Computed values

Mo2V2S3Te5 in P3m1 by HSE06 (remark: doubtful: it includes the strain energy of another functional's geometry) => formation energy -0.56 eV atom⁻¹
cubic potassium manganese trichloride by r²SCAN+rVV10 => mean atomic volume 24.5 Å3/atom
Sr3LaSe4 in Cmmm by WC => density of states N(E) averaged over approximately EF ± 0.2 eV 0.295 states/eV per atom
SnPt2S2Se4 in P3m1 by r²SCAN+rVV10 => mean atomic volume 22.0 Å3/atom
L12 PtNi3, (111) in-plane biaxial strain of +1% by MACE-MPA-0 (machine-learned potential) => mean atomic volume 12.4 Å3/atom
Ba6SnO8 in Fm-3m by WC => bulk modulus B0 80 GPa
Hf2ZrSe4Te2 in Cm by HSE06+D3(BJ) => calculated lowest direct bandgap 0.629 eV
FePb4 in P4/mcc by PBEsol (remark: doubtful) => density of states N(E) averaged over approximately EF ± 0.4 eV 0.675 states/eV per atom
SrMoAsO2 in P4/mmm by PET-OMAD-S (machine-learned potential) => GH 69.11 GPa, Young's modulus (Voigt–Reuss–Hill average) 178.0 GPa, C11 281.2 GPa, C12 143.2 GPa, C13 45.22 GPa, C33 248.9 GPa
Sn4S5Te3 in P3m1, uniaxial [1-100] strain of +2% by rev-vdW-DF2 => mean atomic volume 26.3 Å3/atom
Cu2Al5 in I4/mmm by r2SCAN => density of states N(E) averaged over approximately EF ± 0.2 eV 0.344 states/eV per atom
Au8In3Sn in R3m by LDA => mean atomic volume 19.4 Å3/atom
plumbic oxide in Pnma, uniaxial [010] strain of +2% by PBEsol => mean atomic volume 13.5 Å3/atom; vs measured: unstrained PbO2 (P42/mnm): volume = 13.88 Å³/atom (diffraction)
Li2BeSn in F-43m by LDA => formation energy -0.24 eV atom⁻¹
beta-gallium monosulfide in P6_3/mmc, uniaxial [11-20] strain of -0.75% by r²SCAN+D3(BJ) => mean atomic volume 21.4 Å3/atom; vs measured: unstrained GaS (P63/mmc): volume = 21.57 Å³/atom (diffraction)
Sc2InS in R-3m by HSEsol => bulk modulus B0 88 GPa